Computed values

MgTe in R3m, -0.5% biaxial strain in the (0001) plane; r2SCAN; volume per atom 33.6 A^3/atom [experiment: unstrained MgTe (P63mc): volume = 32.42 Å³/atom (diffraction)]
MoCo8 in No. 139; PBEsol; lowest zone-center optical phonon frequency (negative if imaginary) 160.7 cm^-1